First-principles data

Measurements on NaFeO2 (Pna21) find a = 5.672, b = 7.136, c = 5.377 Å (diffraction, on the paper's own axes). We ran optB86b-vdW on NaFeO2 (Pna21) and found that its unit-cell parameter a is 5.664 Å, its b-axis lattice constant is 7.037 Å and its c lattice constant is 5.401 Å.

Experimentally, GeP (C2/m) has a volume of 20.75 Å³/atom (90 K, diffraction). We ran r2SCAN meta-GGA on monoclinic GeP (C2/m, no. 12) and found that its volume is 22.9 Å³ per atom.

Experiment gives NaAl11O17 (P63/mmc) a C33 of 245 GPa (beta alumina, single crystal, inelastic neutron scattering), a C44 of 50 GPa (beta alumina, single crystal, inelastic neutron scattering) and a C66 of 108 GPa (beta alumina, single crystal, optical interferometry). When NaAl11O17 (P63/mmc) is calculated with vdW-DF3-opt2, the elastic stiffness constant C33 is 257 GPa, the elastic stiffness constant C44 is 37.4 GPa and the elastic stiffness constant C66 is 99.3 GPa.

When AgCl (Fm-3m) is measured, the bulk modulus is 44 GPa. We ran vdW-DF2 on B1 AgCl and found that its bulk modulus B is 38 GPa.